{"formula": "Cu4Cd4AsP3", "sg": "P-43m", "xc": "MACE-MPA-0 (machine-learned potential)", "energy of formation [eV/atom]": 0.09}
{"formula": "Sc2Se2Te", "sg": "R3m", "case": "(0001) biaxial strain, ε = -1.5%", "xc": "PBE+D3(BJ)", "energy relative to the unstrained cell [meV/atom]": 3.987, "mean in-plane stress, positive in tension [GPa]": -1.562}
{"formula": "ScBiAl2O6", "sg": "R3", "xc": "r²SCAN+rVV10", "mean electron mass [m_e]": 0.60}
{"formula": "hafnium diselenide (HfSe2)", "sg": "P-3m1", "case": "constrained to the HfS2 lattice", "xc": "PBE+D3(BJ)", "density of states within about 0.2 eV of the Fermi level [states/eV per atom]": 0.117, "shear modulus (Hill average) [GPa]": 44.27, "Young's modulus (Hill average) [GPa]": 109.6, "elastic constant C11 [GPa]": 145.7, "elastic constant C12 [GPa]": 34.73, "elastic constant C13 [GPa]": 34.79}
{"formula": "cadmium sulphide (CdS)", "sg": "P63/mmc", "xc": "LDA", "lowest optical phonon at the zone centre (negative if imaginary) [cm⁻¹]": 59.95}
{"formula": "Si3C2Ge", "sg": "Cm", "case": "(001) biaxial strain, ε = -1.6%", "xc": "PBEsol", "density of states within about 0.4 eV of the Fermi level [states/eV per atom]": 0.147}
{"formula": "Ga5AlN6", "sg": "Cm", "xc": "PET-OMAD-S+D3(BJ) (machine-learned potential)", "volume [Å³/atom]": 11.0}
{"formula": "CdZnTiSe4", "sg": "I-4", "xc": "PBEsol", "lattice constant a [Å]": 5.568, "lattice constant c [Å]": 11.36, "density [g/cm³]": 5.107, "mean distance to the nearest neighbour [Å]": 2.441, "shortest distance from Se to its first shell of neighbours [Å]": 2.398, "longest distance from Se to its first shell of neighbours [Å]": 2.632}
{"formula": "In3ScN4", "sg": "R3m", "xc": "r²SCAN", "volume [Å³/atom]": 15.3}
{"formula": "Al6PAs2Sb3", "sg": "P3m1", "xc": "PET-OMat-S (machine-learned potential)", "energy of formation [eV/atom]": -0.28}
{"formula": "Zr5S9Se", "sg": "P3m1", "xc": "PBE", "remark": "doubtful: the gap is so narrow that the bands may be inverted", "mean electron mass [m_e]": 0.56}
{"formula": "Sc3AlN4", "sg": "I4/mmm", "case": "(001) biaxial strain, ε = +1%", "xc": "PET-MAD-S 1.6 (machine-learned potential)", "energy relative to the unstrained cell [meV/atom]": 2.789, "mean in-plane stress, positive in tension [GPa]": 4.116}
{"formula": "nickel(II) tungstate (NiWO4)", "sg": "P2/c", "case": "(001) biaxial strain, ε = -0.75%", "xc": "PET-OMat-S (machine-learned potential)", "volume [Å³/atom]": 11.1, "experiment": "unstrained NiWO4 (P2/c): volume = 10.65 Å³/atom (diffraction)"}
{"formula": "CaCuP", "sg": "P63/mmc", "xc": "PBE", "density [g/cm³]": 3.984, "mean distance to the nearest neighbour [Å]": 2.576, "lattice constant a [Å]": 4.042, "lattice constant c [Å]": 7.931, "mean distance from the Ca site to its 12 nearest neighbours [Å]": 3.062, "experiment": "a = 4.06, c = 7.811 Å (powder XRD)"}
{"formula": "Mg2ScBiO6", "sg": "P4/mmm", "xc": "PBE", "remark": "doubtful", "density of states within about 0.2 eV of the Fermi level [states/eV per atom]": 0.026}
{"formula": "GaB2As3", "sg": "Imm2", "case": "(001) biaxial strain, ε = -0.5%", "xc": "PBE", "hole mass (harmonic mean over directions) [m_e]": 0.201, "energy relative to the unstrained cell [meV/atom]": 0.541, "mean in-plane stress, positive in tension [GPa]": -1.035}
{"formula": "rock-salt SrTe", "sg": "Fm-3m", "case": "-1.6% biaxial strain in the (001) plane", "xc": "PBEsol+SOC", "remark": "doubtful", "mean electron mass [m_e]": 0.32}
{"formula": "NiCu", "sg": "Cmmm", "xc": "MACE-MPA-0 (machine-learned potential)", "energy relative to the CuPt type structure [meV/atom]": 52.82}
{"formula": "Al4PSb3", "sg": "P-4m2", "case": "[001]–[110] shear strain: +4.5%", "xc": "GW (G₀W₀@PBE)", "calculated band gap [eV]": 1.23}
{"formula": "Ru2SnSeS2", "sg": "Pc", "case": "ε_[010] = +2%, uniaxial", "xc": "PET-MAD-S 1.6 (machine-learned potential)", "energy relative to the unstrained cell [meV/atom]": 5.054, "uniaxial stress, positive in tension [GPa]": 4.513}
{"formula": "antiperovskite Ca3PbO", "sg": "Pm-3m", "xc": "PBEsol0", "calculated band gap [eV]": 0.00}
{"formula": "AgCuO", "sg": "Cmme", "case": "+1.2% uniaxial strain along [001]", "xc": "HSE06", "remark": "doubtful: the step to a band edge, which was taken from another method's bands, may not hold here", "calculated smallest direct gap [eV]": 1.540}
{"formula": "TaVSe5", "sg": "Pm", "case": "(001) biaxial strain, ε = +1%", "xc": "PBE+D3(BJ)", "lattice constant a [Å]": 6.461, "lattice constant b [Å]": 3.802, "lattice constant c [Å]": 8.497, "density [g/cm³]": 5.314, "mean distance to the nearest neighbour [Å]": 2.315, "shortest distance from V to its first shell of neighbours [Å]": 2.205}
{"formula": "shandite-type Ni3Tl2S2", "case": "(10-10) biaxial strain, ε = +1.5%", "xc": "PET-OMAD-S (machine-learned potential)", "volume [Å³/atom]": 16.9}